Simulation summary

Mn$_2$Ca$_3$O$_5$ (space group No. 71) | PBEsol+DMFT | max. long-lived d moment (PM state) 4.210 μ_B | largest instantaneous d-shell magnetic moment 4.307 μ_B
MoGeO$_2$ (space group No. 166), [11-20] axis strained uniaxially by -3% | rMS-RPBEl | density of electronic states g(E) within roughly 0.2 eV on either side of the Fermi level 0.335 states/eV per atom | Fermi-surface average of v$_F$ 6.143 10⁵ m/s
PtBaSb$_2$ (space group No. 10) | HSE | density of electronic states g(E) within roughly 0.2 eV on either side of the Fermi level 0.113 states/eV per atom | VRH shear modulus G 25.01 GPa | Hill Young's modulus E$_H$ 63.85 GPa | Poisson's ratio (Hill) 0.277 | longitudinal acoustic velocity (polycrystalline average) 3.158 km s⁻¹ | transverse sound velocity v$_t$ of the polycrystalline aggregate 1.755 km s⁻¹
TaMoCN (space group No. 157) | SOGGA (remark: doubtful: it includes the strain energy of another functional's geometry) | ΔH$_f$ -0.6 eV per atom
SnInSb (space group No. 156) | SevenNet-0 (machine-learned potential) (remark: without LO-TO splitting) | ω$_{max}$(Γ) 103 1/cm
TiVS4 (space group P2/m) | rVV10 | ΔH$_f$ -1.2 eV per atom
potassium hexachlorotitanate(IV) (space group #164) | r²SCAN | volume 26 A^3/atom [lab value: K2TiCl6 (Fm-3m): volume = 26.08 Å³/atom (diffraction)]
NiMgS2 (space group P-4m2) | r²SCAN+rVV10 | density of electronic states g(E) within roughly 0.4 eV on either side of the Fermi level 0.424 states/eV per atom | highest zone-center phonon frequency of the computed cell 485.2 1/cm